Sc2Se2S (Immm) by r2SCAN → bulk modulus 56 GPa
WFePt₄ (P4/mmm) by r2SCAN → bulk modulus 255 GPa
Ti₄Ta₂C₅ (C2/m) by r2SCAN → bulk modulus 231 GPa
Ba₂ZnB₆O₁₂ (P-1) by r2SCAN → bulk modulus 46 GPa
YScO₂(O₂) (Cm) by r2SCAN → bulk modulus 172 GPa
trigonal SrGe₂ by r2SCAN → bulk modulus 52 GPa
ScZrMnSi₂ (C2/m) by r2SCAN → bulk modulus 119 GPa
BaAg2GeTeSe3 (P1) by r2SCAN+rVV10 → bulk modulus 35 GPa
MnAsS (Pmn2₁) by r2SCAN → bulk modulus 64 GPa
TaP (P-6m2) by r2SCAN → bulk modulus 211 GPa [experiment: TaP (I41md): bulk modulus = 225 GPa (synchrotron XRD in a diamond anvil cell)]
Sr2PdIn3 (P63/mmc) by r2SCAN → bulk modulus 51 GPa
AgNi(CO3)2 (C2/c) by r2SCAN+U → bulk modulus 107 GPa